First-principles data

r²SCAN gives MgRh₂Ga (#225) a calculated energy band gap of 0.0 eV.
r²SCAN gives cuprite-type Ag₂O a calculated energy band gap of 0.2 eV. When it is measured, the band gap is 1.2 eV.
HSE predicts that KCaScBr₆ (#163) has a calculated energy band gap of 4.8 eV.
HSE gives K₃CeCu₂Cl₉ (#12) a calculated energy band gap of 0.0 eV.
HSE gives Sc₂PtSn₂ (#12) a calculated energy band gap of 0.0 eV.
HSE gives KCaFeBr₅ (#15) a calculated energy band gap of 3.6 eV.
r2SCAN+rVV10 gives C₁₆H₃₈Cl₂CuN₆O₈ (#2) a calculated energy band gap of 1.6 eV.
HSE gives AgTeS (#1) a calculated energy band gap of 0.8 eV.
r²SCAN predicts that Mn2AuGa (P4/mmm) has a calculated energy band gap of 0.0 eV.
r²SCAN gives MnTi₄Se₈ (#12) a calculated energy band gap of 0.0 eV.
HSE predicts that CuAuSe₄ (#11) has a calculated energy band gap of 0.5 eV. In the lab, CuAuSe4 (P21/m) shows an optical gap of 0.52 eV (roughly, at room temperature, by diffuse reflectance).
HSE gives LiTaFeGe (#216) a calculated energy band gap of 1.6 eV.
HSE gives Tl₂NiRh₃F₁₂ (#166) a calculated energy band gap of 0.0 eV.
HSE predicts that Sr2(CN2)Br2 (C2/m) has a calculated energy band gap of 5.2 eV.
HSE gives BiCuO₂ (#12) a calculated energy band gap of 2.1 eV.
r²SCAN gives Ag2TeO3 (P21/c) a calculated energy band gap of 2.0 eV.
GW (G0W0 from r2SCAN) gives MgAs2 (I4122) a calculated energy band gap of 1.7 eV.
HSE gives C₁₂H₃₀N₄O₄ (#2) a calculated energy band gap of 7.1 eV.
HSE predicts that Zr3Cr8Al (P1) has a calculated energy band gap of 0.0 eV.
HSE gives Sc₂WO₆ (#150) a calculated energy band gap of 4.5 eV.
r2SCAN+U gives FeSe₂O₅ (#60) a calculated energy band gap of 2.3 eV.
HSE predicts that Ca6Sb2AsP (P21/c) has a calculated energy band gap of 1.7 eV.
r²SCAN predicts that Nb₃Ni₃C (#227) has a calculated energy band gap of 0.0 eV.
HSE gives ZnIn2Se4 (I-4) a calculated energy band gap of 1.9 eV. Experimentally, ZnIn2Se4 (I-4) has a band gap of 1.82 eV (defect chalcopyrite, photoelectric).
r²SCAN gives Mg₂Rh₃Ga (#164) a calculated energy band gap of 0.0 eV.
r2SCAN+U predicts that Cd₂CoF₆ (#136) has a calculated energy band gap of 2.5 eV.
r²SCAN gives VMoSi₄ (#12) a calculated energy band gap of 0.0 eV.
r2SCAN+U+rVV10 gives PbCdMn2Br8 (P2/m) a calculated energy band gap of 2.8 eV.
HSE predicts that CsVF₆ (#166) has a calculated energy band gap of 5.1 eV.
HSE predicts that Sn2VF8 (C2/m) has a calculated energy band gap of 2.8 eV.
HSE predicts that β-MnB₄O₇ has a calculated energy band gap of 6.6 eV.
HSE predicts that K₂NdPmS₄ (#10) (remark: 4f levels left out) has a calculated energy band gap of 3.1 eV.